First-principles data

[PBE+D3(BJ)] Ag2Bi (space group P6/mmm): DOS within ~0.2 eV of EF = 0.386 states/eV per atom, average Fermi velocity = 8.926 10⁵ m/s
[DFT (PBE)] TaTi4C5 (space group I4/mmm): DOS within ~0.2 eV of EF = 0.226 states/eV per atom
[DFT-LDA] SnCdO2 (space group Cm): calculated band gap = 0.74 eV
[HSE06 hybrid DFT] Si3As4 (space group P-43m): calculated lowest direct bandgap = 0.911 eV
[DFT-LDA] FePdCo2 (space group I4/mmm), biaxially strained by +1.2% in the (001) plane: magnetization M = 1.58 Bohr magnetons per atom
[PET-MAD-S 1.6 (machine-learned potential)] Zn4Se2STe (space group Pm): atomic volume = 23.3 Å^3/atom
[DFT (PBE)] InGaScAlO6 (space group Cm), biaxially strained by -0.75% in the (001) plane: atomic volume = 12.1 Å^3/atom
[DFT (PBE)] rutile hafnia (space group P42/mnm), biaxially strained by +1% in the (001) plane: atomic volume = 12.9 Å^3/atom; vs observed: unstrained HfO2 (P21/c): volume 11.53 Å³/atom (diffraction)